{"compound": "Nb3VS8", "space_group": "P-6m2", "method": "DFT (PBEsol)", "net magnetic moment [μB/atom]": 0.1}
{"compound": "orthorhombic Fe₃Sr₂O₅", "space_group": "Cmmm, no. 65", "system": "AFM, alternating (001) planes", "method": "DFT (r2SCAN)", "net magnetic moment [μB/atom]": 0.0}
{"compound": "rhombohedral GaCrCo₂O₆", "space_group": "R3, no. 146", "method": "vdW-DF-C09", "net magnetic moment [μB/atom]": 0.3}
{"compound": "D03 Fe₃Ge", "system": "+0.5% uniaxial deformation along [111]", "experiment": "unstrained Fe3Ge (Fm-3m): saturation moment per atom 1.323 μB (saturation magnetisation)", "method": "MS2", "net magnetic moment [μB/atom]": 1.5}